Computed values

crystal & symmetry & theory & remark & formation energy [eV/atom] & measured \\
\hline
WRu5Si4 & P4/mmm & r²SCAN+SOC & - & -0.54 & - \\
Ag₄BiSb₃O₄S₄ & #107 & rev-vdW-DF2 & - & -0.71 & - \\
monoclinic TiO & - & vdW-DF & doubtful: it includes the strain energy of another functional's geometry & -2.69 & formation enthalpy -542.6 kJ/mol, or -2.812 eV/atom (298 K, Kubaschewski thermochemical tables) \\
Hf₄FePt & #124 & r²SCAN & - & -0.41 & - \\
MgGa₂ & #139 & r²SCAN+SOC & - & -0.02 & MgGa2 (phase not stated): formation enthalpy -27.72 kJ/mol (derived from measured fusion and liquid mixing enthalpies, fusion and mixing calorimetry) \\
Ra₂ScSbO₆ & #225 & HSE & - & -2.66 & - \\
CuGaGe & F-43m & GGA-PBEsol & - & -0.03 & - \\
ScCu5 & F-43m & PET-MAD-S 1.6 (machine-learned potential) & - & -0.18 & - \\
YScPt₂ & #225 & optB88-vdW & doubtful: it includes the strain energy of another functional's geometry & -1.27 & - \\
Ba₃LaO₄ & #12 & r²SCAN & - & -2.86 & - \\
Hf₂Pt₂AlSb & #122 & GGA-PBEsol & - & -0.99 & - \\
InGaTe3 & Cmc21 & BEEF-vdW & - & -0.28 & - \\
AuCu2Sn4 & R-3m & HSE & doubtful: it includes the strain energy of another functional's geometry & -0.03 & - \\
Sc₄OsCl₄ & #15 & MACE-MPA-0 (machine-learned potential) & - & -1.55 & - \\
Li2HPS4 & P1 & GGA-PBEsol & - & -0.68 & - \\
Fr₂AgAuCl₆ & #139 & r²SCAN+rVV10 & doubtful: it includes the strain energy of another functional's geometry & -1.34 & - \\